Computed values

Formula & Space group & System & Theory & Result & observed \\
\hline
TlInSeCl$_{6}$ & I-4 & uniaxial strain ∥ [001]: -0.8% & DD-RSH-CAM & calculated smallest direct gap 3.792 eV & - \\
Mg$_{2}$Si & Fm-3m & uniaxial strain ∥ [001]: -2.4% & HSE06 & calculated smallest direct gap 2.589 eV; E$_{strain}$ 4.668 meV/atom; σ$_{uniaxial}$ (tensile > 0) -2.962 GPa & unstrained Mg2Si (Fm-3m): smallest direct gap = 2.17 eV \\
SiO$_{2}$ & P6$_{3}$22 & - & QSGW & calculated smallest direct gap 10.34 eV & SiO2 (P42/mnm): optical gap = 8.75 eV (single crystal, 290 K, optical absorption threshold) \\
alpha-cristobalite-like CO2 & P41212 & - & HSE06 & calculated smallest direct gap 9.143 eV & - \\